First-principles data

Crystal; Symmetry; Method; Result; expt.
PtSiSb; Pbca, orthorhombic; r²SCAN; atomic volume 19.5 Å^3/atom; volume 18.99 Å³/atom (diffraction)
V2TeO7; P212121; r²SCAN; formation energy from the elements -2.04 eV per atom; -